DFT results

hexagonal Na6MnTe4 (space group #186) (non-spin-polarized) was studied in SCAN (remark: doubtful: it includes the strain energy of another functional's geometry), where its energy referenced to the solution from a ferromagnetic initial guess equals 3588 meV per Mn atom.

rhombohedral Sm4Ni9Ge2Si3 (space group #166) was studied in PBE, where its formation energy per atom equals -0.58 eV/atom.

Within PET-OMat-S (machine-learned potential), orthorhombic NaLiAu2Ge2 (space group #44) (biaxially strained by +2.4% in the (100) plane) is found to have a volume of 20.0 Å3/atom.

Within PBE+D3(BJ), trigonal SnSSe (space group #164) is found to have a volume of 24.0 Å3/atom.

Within SevenNet-0 (machine-learned potential), Cd4ZnO5 (space group R-3m) is found to have a Hill shear modulus of 37.30 GPa, a polycrystalline Young's modulus (Hill) of 102.9 GPa, a C11 of 188.7 GPa, a C12 of 125.4 GPa, a C13 of 109.9 GPa and a C33 of 214.1 GPa.

Within HSE06, AlN (biaxially strained by +2% in the (0001) plane) is found to have a calculated Eg of 4.95 eV. As measured, unstrained AlN (2H, P63mc) has a band gap of 6.2 eV (300 K).

Within PBEsol, hexagonal ordered K1.5Li1.5Bi (space group #187) is found to have a formation energy per atom of -0.30 eV/atom.

orthorhombic SiO2 (space group #56) (biaxially strained by +2% in the (100) plane) was studied in r²SCAN, where its calculated Eg equals 6.19 eV. When unstrained SiO2 (phase not stated) is measured, the band gap is 9.0 eV (300 K).

tetragonal CsMgBi (space group #129) was studied in LDA, where its volume equals 35.7 Å3/atom.

fcc Cd was studied in PET-MAD-S 1.6 (machine-learned potential), where its volume equals 21.3 Å3/atom. In experiments on Cd (P63/mmc), the volume is 21.59 Å³/atom (diffraction).

orthorhombic ordered NiGe0.5Si0.5 (space group #26) (biaxially strained by +2% in the (010) plane) was studied in MACE-MPA-0 (machine-learned potential), where its volume equals 13.1 Å3/atom.

monoclinic ordered Si0.5Sn0.5 (space group #13) was studied in GFN1-xTB (tight binding), where its volume equals 19.0 Å3/atom.